Simulation summary

The V_Te⁰ defect (next to 2 Cd and 2 Mg) in MgCd₂HgTe₄ (space group Amm2) (32 atoms per supercell, pure elements as reference) was studied in PET-OMAD-S (machine-learned potential), where its defect formation enthalpy ΔHf equals 2.66 eV.

RbNbO₃ (space group R3m) was studied in DFT (PBEsol), where its electron effective mass equals 1.02 mₑ.

BaCoSO (space group P2₁/m) was studied in PBEsol+DMFT, where its max. long-lived d moment (PM state) equals 2.812 μ_B and its maximum instantaneous local moment of a d shell equals 2.850 μ_B.

The (100) surface of In2GaAl2Sb5 (space group I-4m2) (8.9 Å film) was studied in HSE06 hybrid DFT, where its γ_surf equals 0.50 J m-2.

Within HSE06 hybrid DFT, the (110) surface of Ti4TaRu5 (space group P4/mmm) (8.7 Å film) (remark: doubtful: it includes the strain energy of another functional's geometry) is found to have a γ_surf of 2.83 J m-2.

Within DFT (PBEsol), the (100) face of Zr₄CoNi (space group I422) (6.3-Å-thick slab) is found to have a γ_surf of 2.09 J m-2.

Within DFT (PBEsol), Ta4Mo3 (space group R3m) is found to have a ΔEf of -0.11 eV atom⁻¹.

Within RPA@r2SCAN, ordered Mo₀.₇₅W₀.₂₅ (space group Fm3̄m) is found to have a ΔEf of 0.00 eV atom⁻¹.

Within HSE03, the (010) face of In₂GaP₂As (space group Cm) (4.1-Å-thick slab) (remark: doubtful: it includes the strain energy of another functional's geometry) is found to have a γ_surf of 0.50 J m-2.

Sc₄RhPd₂Ag (space group R3̄m) was studied in SevenNet-0 (machine-learned potential), where its second-order elastic constant C44 equals 8.01 GPa, its Hill-averaged Poisson ratio equals 0.454, its longitudinal sound velocity vl (polycrystalline) equals 4.106 km/s, its polycrystalline transverse sound velocity equals 1.195 km/s and its elastic Debye temperature θD equals 153.6 K.

The Bᵢ⁰ defect in BaAgZn₂ (space group R3̄m) (32 atoms per supercell, pure elements as reference) was studied in DFT-LDA (remark: doubtful: it includes the strain energy of another functional's geometry), where its defect formation enthalpy ΔHf equals 1.88 eV.

The (100) surface of CaPd4In2 (space group I4/mcm) (7.9 Å film) was studied in HSE06 hybrid DFT, where its calculated VBM–CBM gap equals 0.00 eV.

A 2D form of ordered GeS₀.₂₅Se₀.₇₅ (space group P2₁/m) (1-layer-thick film) was studied in HSE06 hybrid DFT, where its calculated lowest direct band-gap energy E_dir equals 1.813 eV and its harmonic mean of the directional hole effective masses equals 0.251 mₑ.

The (100) surface of Hg3SeTe2 (space group I-4m2) (9.1 Å film) was studied in DFT (PBEsol), where its mean distance to the closest neighbouring atom equals 2.693 Å, its slab thickness between the outermost nuclei equals 7.346 Å and its shortest interatomic contact equals 2.593 Å.

A (110)-oriented slab of Ca₃Mg₂Al (around 11 angstroms thick, outermost calcium swapped out for strontium) was studied in DFT (PBEsol), where its electron work function equals 2.69 eV.

The Hf_P⁰ defect in HfPd₂P₂ (space group P3̄m1) (30 atoms/cell) was studied in MVS, where its electronic density of states near the Fermi level (within about 0.4 eV) equals 0.462 states/eV per atom.

Within optB88-vdW, Pb substituting for Mo in TiWMo2Co12 (space group P-6m2) (1 in 6) (remark: doubtful: it includes the strain energy of another functional's geometry) is found to have a substitutional energy of 2.69 eV.

A sheet of WSnS4 (space group Pmmn) (3 layers) was studied in r2SCAN+rVV10+SOC, where its cleavage energy equals 0.37 J m-2.

The (010) face of Sc₃TeSe (space group P2₁/m) (7.8-Å-thick slab) was studied in rev-vdW-DF2, where its electron work function equals 3.63 eV.

RhAl₃S₆ (space group R3̄) was studied in r2SCAN meta-GGA, where its harmonic mean of the directional hole effective masses equals 2.421 mₑ.

Within r2SCAN+D3(BJ), the Sb_Nb defect (3-fold site) in Nb₂W₂S₇Te (space group P3m1) (dopant: Sb, 25%) is found to have a lattice parameter a of 3.264 Å, a c lattice constant of 25.81 Å, an average distance from the dopant site to its 3 nearest neighbors of 2.546 Å and a ΔV_atom/V_atom of 2.043 %.

The Oᵢ⁰ defect in SnGe₆STe₆ (space group Cm) (42 atoms per supercell, pure elements as reference) was studied in MACE-MPA-0 (machine-learned potential), where its defect formation enthalpy ΔHf equals -1.63 eV.

Within r2SCAN meta-GGA, the Pb_Na defect in CsKNa₂Te₂ (space group C2/m) (1 of 8 replaced) is found to have a total spin moment per cell of 0.999 μ_B and a maximum local spin moment of 0.281 μ_B.

Within PET-OMat-S (machine-learned potential), Ti4ZnN3 (space group P63/mmc) is found to have a bulk elastic modulus of 173 GPa.

The Ag_Ir defect in TaIrSi (space group Pnma) (dopant: Ag, 12.5%) was studied in r2SCAN meta-GGA, where its electronic density of states near the Fermi level (within about 0.4 eV) equals 0.337 states/eV per atom.

The Pb_In defect in PtIn₂ (space group Fm3̄m) (1 of 16 replaced) was studied in DFT-LDA (remark: doubtful: it includes the strain energy of another functional's geometry), where its substitutional energy equals 0.60 eV.

Within HSE06 hybrid DFT, a (001)-oriented slab of ReTe₂ (approximately 13 Å thick) (remark: doubtful: this k-mesh is coarse for a metal) is found to have an electron work function of 4.83 eV.

Ba2BiTaO6 (space group R-3) was studied in M06-SX, where its calculated largest spacing between adjacent energy levels near the Fermi level equals 4.031 eV and its calculated energy separation between the highest filled and lowest empty states equals 4.031 eV. In experiments on Ba2BiTaO6 (R-3), the band gap is 3.2 eV (film, 40 nm, optical absorption).

The (11-20) surface of PdS (space group P63/mmc) (10.8 Å film) was studied in r2SCAN meta-GGA, where its electron work function equals 5.20 eV.

The (110) surface of Sc2PtPd (space group Fm-3m) (9.2 Å film) was studied in HSE06 hybrid DFT, where its electron work function equals 3.64 eV.

The V_Cu⁰ defect (site 3 of 3) in Sr₂Cu₄AsSb₃ (space group P4̄m2) (30 atoms per supercell, pure elements as reference) was studied in r2SCAN meta-GGA, where its defect formation enthalpy ΔHf equals 0.30 eV.

The V_Ge⁰ defect (4-fold site) in Sr₂Mg₄InGe₃ (space group P4̄m2) (30 atoms per supercell, pure elements as reference) was studied in HSE06 hybrid DFT (remark: doubtful: it includes the strain energy of another functional's geometry), where its defect formation enthalpy ΔHf equals 1.19 eV.